OFR2 gives Zr5C2N3 (No. 187) a mean atomic volume of 13 A^3/atom. HSE gives Li2NaZnF6 (No. 87) a mean atomic volume of 12 A^3/atom. Experiment gives ZnSnF6 (R-3) a volume of 13.55 Å³/atom (diffraction). r²SCAN predicts that ZnSnF6 (No. 148) has a mean atomic volume of 13 A^3/atom. M06-SX predicts that cubic RbCaBr3 has a mean atomic volume of 37 A^3/atom. LDA gives Ba2AgCuTe2F2 (No. 115) (at a pressure of 3 GPa) a mean atomic volume of 21 A^3/atom. HSE predicts that TiRh4Al3 (No. 139) has a mean atomic volume of 13 A^3/atom. rVV10 gives PtSnTe3S (P3m1) (-0.5% uniaxial strain along [11-20]) a mean atomic volume of 27 A^3/atom. MS1 gives HfNiC (No. 189) a mean atomic volume of 11 A^3/atom.